Compound; Space group; System; expt.; Functional; Remark; Result
NaBiSTe; Pmm2; -; -; PET-OMAD-S (machine-learned potential); -; formation energy from the elements -0.51 eV atom⁻¹
GdWBC; Pnma; -; -; PBE+U; -; magnetic moment 0.00 μB/atom
AgCu3O2; R-3m; -; -; PBE; -; average volume per atom 14.8 Å^3/atom
wurtzite GaSb; P63mc; -3% biaxial strain in the (10-10) plane, other dimensions held; -; r2SCAN; -; "ΔE vs. the undeformed cell 23.97 meV per atom; average in-plane stress (tensile positive) -4.689 GPa"
RuCoCu2; Fm-3m; on the lattice of RuCoAl2; -; PBE; -; "average nearest-neighbor distance 2.541 Å; mean distance between the copper site and the 8 closest atoms 2.541 Å"
Fe2Co3Ni3; P-4m2; -0.8% biaxial strain in the (001) plane; -; PBEsol; -; "density of states N(E) averaged over approximately E_F ± 0.2 eV 0.756 states/eV per atom; spin polarisation near the Fermi level -59.09 %; maximum site-projected spin moment 2.704 μ_B; ΔE vs. the undeformed cell 1.513 meV per atom; average in-plane stress (tensile positive) -2.272 GPa"
zinc-blende cadmium sulfide; -; +1.5% biaxial strain in the (110) plane; unstrained CdS (F-43m): volume 24.81 Å³/atom (diffraction); PET-OMat-S (machine-learned potential); -; average volume per atom 26.6 Å^3/atom
tantalum diselenide (TaSe2); -; 2D sheet, -1.5% uniaxial strain along a shortest lattice vector; -; LDA; -; theoretical bandgap 0.00 eV
Pb3Ge2Se5; R-3m; at 1 GPa; -; PBEsol; -; average volume per atom 25.0 Å^3/atom
Zr2TiVSi4; Pmm2; at 12 GPa; -; LDA; -; theoretical bandgap 0.00 eV
HfSnS4; Cmmm; -0.75% biaxial strain in the (001) plane; -; MACE-MPA-0 (machine-learned potential); -; "ΔE vs. the undeformed cell 0.796 meV per atom; average in-plane stress (tensile positive) -0.743 GPa"
WCrTe4; P-6m2; -2.4% biaxial strain in the (0001) plane; -; rev-vdW-DF2; doubtful: the cells may be in different spin or electronic states, so their differences needn't come from the stated change; average volume per atom 24.6 Å^3/atom
molybdenum diselenide (MoSe2); -; 2D sheet, -0.5% uniaxial strain along a shortest lattice vector; -; PBE; -; "average nearest-neighbor distance 2.538 Å; geometric thickness (center to center of the outermost atoms) 3.344 Å; min. Se–1NN distance 2.538 Å; largest Se–ligand distance in the first coordination shell 2.542 Å; in-plane lateral strain 0.113 %"
strontium oxide (SrO); -; 2D sheet; -; PBEsol; -; EA 1.19 eV
GaAlSe3; Cm; -; -; AM05; -; average volume per atom 22.3 Å^3/atom
ZrTi2Nb2N5; R3m; -1.2% uniaxial strain along [0001]; -; PET-MAD-S 1.6 (machine-learned potential); -; average volume per atom 10.6 Å^3/atom